Simulation summary

When chalcostibite copper antimony disulfide is calculated with DFT-PBE, the volume is 21.3 Å³/atom. As measured, CuSbS2 (Pnma) has a volume of 20.69 Å³/atom (diffraction).
We ran DFT-r2SCAN on cadmium germanium nitride [Pca2₁] and found that its calculated least direct gap is 1.38 eV.
We ran r2SCAN+rVV10 on Pb₃ScAl₃O₁₄P₂ [P321] and found that its density is 5.71 g/cm³, its energy above competing phases is 91 meV/atom and its cohesive energy is 5.74 eV/atom.
When RbScO2 [P63/mmc] is calculated with diffusion Monte Carlo on cohesion (with LDA's fixed nodes), the cohesive energy by diffusion Monte Carlo is 5.57 eV per atom.
We ran DFT-r2SCAN on MoNb₂TiC₄ [P3m1] and found that its calculated band gap is 0.00 eV.
When CrO₃H₂ [P1] is calculated with DFT-HSE06, the calculated band gap is 0.36 eV.
We ran r2SCAN+rVV10 on Hf2CCl2 [P-3m1] and found that its volume is 17.7 Å³/atom.
We ran DFT-r2SCAN on Cu₄NaSe₃ [R3̄m] and found that its net moment is 0.00 μB/atom.